DFT results

Q: What does r²SCAN+D3(BJ) give for the (11-20) face of Cd3Zn2S2Se3 in R3m (6.1-Å-thick slab) (remark: doubtful: it includes the strain energy of another functional's geometry)?
A: The E_surf is 0.52 J/m^2.

Task: estimate the r2SCAN result for a neutral Co-on-Ir antisite in Sc2IrCo in Fm-3m (32-atom cell).
Answer: mean outward displacement of first-shell atoms from the defect site -0.021 Å and max. displacement of host atoms 0.021 Å

Task: estimate the r²SCAN+SOC result for a neutral vacant Sc site (Va_Sc) in Sc3Pd2NiSn3 in P-62m (supercell of 27 atoms).
Answer: density of states N(E) averaged over approximately E_F ± 0.4 eV 0.404 states/eV per atom

Q: What does mBEEF give for Co3Si2Ge in P-3m1?
A: The density of states N(E) averaged over approximately E_F ± 0.4 eV is 0.311 states/eV per atom, the DOS spin polarization near E_F is -21.94 % and the largest local spin magnetic moment μ_spin is 0.947 μB.

In experiments on undoped Sr3V2O8 (R-3m), the band gap is 3.45 eV (powder, 295 K, UV-visible diffuse reflectance).
Q: What does vdW-DF give for vanadium-site Mo (Mo_V) in palmierite-type Sr3V2O8 (1 out of 4)?
A: The calculated largest gap near E_F is 3.557 eV and the calculated gap between the highest occupied and lowest unoccupied levels is 0.000 eV.

Q: What does PBEsol+DMFT give for Ni3PtAg5 in Imm2?
A: The maximum dynamically screened moment of a d shell in the paramagnetic state is 0.476 μB, the highest instantaneous on-site magnetic moment of the d electrons is 1.026 μB and the mass enhancement m*/m is 2.634.

Q: What does r2SCAN give for W2Ru2Cu3Ni in Fmmm?
A: The average distance from Cu to its 12 nearest neighbors is 2.645 Å.

Task: estimate the PET-MAD-S 1.6 (machine-learned potential) result for W2PtPd3 in Pmm2.
Answer: ΔH_f -0.12 eV atom⁻¹

Task: estimate the optPBE-vdW result for Ta-site Hf (Hf_Ta) (site 2 of 3) in Ti3Ta3V2C4 in P3m1 (1 out of 12) (remark: doubtful: it includes the strain energy of another functional's geometry).
Answer: substitution energy E_sub -0.23 eV

Q: What does WC give for the (110) face of In2Ge in Fm-3m (7.2-Å-thick slab)?
A: The electron work function is 4.02 eV.

Task: estimate the r2SCAN result for a neutral vacant Pd site (Va_Pd) (site 3 of 3) in Lu3Pd4 in R-3 (supercell of 28 atoms).
Answer: density of states N(E) averaged over approximately E_F ± 0.4 eV 0.460 states/eV per atom

Q: What does PBEsol give for Se-site I (I_Se) (3-fold site) in Rh4InSe8 in F-43m (with 12.5% iodine)?
A: The density of states N(E) averaged over approximately E_F ± 0.4 eV is 0.363 states/eV per atom.

Q: What does r2SCAN give for the (110) face of Sc3Pd2Zn in P4/mmm (4.7-Å-thick slab) (remark: doubtful)?
A: The density of states N(E) averaged over approximately E_F ± 0.2 eV is 0.812 states/eV per atom.

Task: estimate the LDA result for SrIr2Si2 in I4/mmm.
Answer: density of states N(E) averaged over approximately E_F ± 0.4 eV 0.290 states/eV per atom

Q: What does HSE06 give for In substituting for Mg (site 1 of 2) in Mg2PbMnO6 in R3 (1 in 8)?
A: The calculated largest gap near E_F is 2.099 eV, the calculated gap between the highest occupied and lowest unoccupied levels is 0.000 eV and the largest local spin magnetic moment μ_spin is 3.162 μB.

Q: What does HLE17 give for a neutral vacant Pt site (Va_Pt) (next to 4 Al and 4 Cu) in Pt4Cu3Al3 in P3m1 (supercell of 30 atoms)?
A: The density of states N(E) averaged over approximately E_F ± 0.4 eV is 0.328 states/eV per atom.

Q: What does BEEF-vdW give for Pd2Sb in Cc?
A: The density of states N(E) averaged over approximately E_F ± 0.4 eV is 0.310 states/eV per atom.

Q: What does HISS give for the (010) face of Pd2NiTe2 in Ibam (11.3-Å-thick slab) (remark: doubtful: it includes the strain energy of another functional's geometry)?
A: The E_surf is 0.18 J/m^2.

Q: What does r²SCAN+D3(BJ)-ATM give for the (0001) surface of Ag5Al2 in R-3m (15.8 Å film) (remark: doubtful: it includes the strain energy of another functional's geometry)?
A: The E_surf is 1.14 J/m^2.

Task: estimate the rev-vdW-DF2 result for Mg2HgSe3 in Cc (remark: doubtful: it includes the strain energy of another functional's geometry).
Answer: ΔH_f -0.89 eV atom⁻¹

Q: What does r2SCAN give for Nb2Al3Pt3 in Pmmn?
A: The ΔH_f is -0.62 eV atom⁻¹.

Task: estimate the HSE06 result for a neutral vacant Mg site (Va_Mg) in MgSc2In in Fm-3m (supercell of 32 atoms).
Answer: density of states N(E) averaged over approximately E_F ± 0.4 eV 0.616 states/eV per atom

Task: estimate the HSE06 result for the (100) face of LaRuGe in P4/nmm (12.9-Å-thick slab).
Answer: electron work function 3.14 eV

Q: What does rVV10 give for TaSn2S4Se2 in C2/m?
A: The calculated band-gap energy is 0.00 eV.

Q: What does CHGNet 0.3.0 (machine-learned potential) give for TiVO4 in I-4m2?
A: The V/N is 11.7 Å3/atom.

Task: estimate the PBEsol result for WRu3 in I4/mmm.
Answer: elastic constant C33 498.1 GPa, elastic constant C44 239.5 GPa, Poisson's ratio from the Hill-averaged bulk and shear moduli 0.272, polycrystalline longitudinal elastic wave velocity v_l 6.332 km/s, aggregate shear-wave velocity V_S 3.544 km/s and θ_D^el 488.2 K

Task: estimate the r2SCAN result for PtPd6Ag2 in C2/m.
Answer: calculated band-gap energy 0.00 eV

Q: What does HSE06 give for the (001) surface of K2MgH4 in I4/mmm (13.4 Å film)?
A: The calculated band-gap energy is 3.51 eV.

Task: estimate the r2SCAN result for W-site vanadium in WAs2 in C2/m (1 out of 12).
Answer: substitution energy E_sub -1.20 eV

Q: What does r2SCAN give for Al-site In (In_Al) in Cr3Al in Pm-3n (with 25% indium)?
A: The density of states N(E) averaged over approximately E_F ± 0.4 eV is 0.695 states/eV per atom.

Q: What does r2SCAN give for HfCu2In in Fm-3m?
A: The density of states N(E) averaged over approximately E_F ± 0.2 eV is 0.302 states/eV per atom and the ⟨v_F⟩ is 7.796 10⁵ m/s.

Q: What does HSE06 give for the (001) surface of MnAlSi in P4/nmm (11.4 Å film)?
A: The calculated band-gap energy is 0.00 eV.